GGA-PBE predicts that LiBiS2 in I41/amd has a calculated VBM–CBM gap of 0.79 eV. HSE06 hybrid DFT predicts that Ba3LaBi3 in R3c has a calculated VBM–CBM gap of 0.95 eV. HSE06 hybrid DFT predicts that CuBeInS3 in Cc has a calculated VBM–CBM gap of 2.03 eV. HSE06 hybrid DFT gives CdTa2O6 in P-31m a calculated VBM–CBM gap of 5.01 eV. r2SCAN+rVV10 gives K2Ni5P5 in I4/m, No. 87 a calculated VBM–CBM gap of 0.00 eV. HSE06 hybrid DFT predicts that AgSH in P41 has a calculated VBM–CBM gap of 2.98 eV. r2SCAN meta-GGA predicts that Ag3CuS2 in I41/a has a calculated VBM–CBM gap of 1.36 eV. Experimentally, Ag3CuS2 (I41/amd) has an optical gap of 1.05 eV (at room temperature, by diffuse reflectance, on a powder). HSE06 hybrid DFT predicts that PdP2 in C2/c, No. 15 has a calculated VBM–CBM gap of 0.48 eV.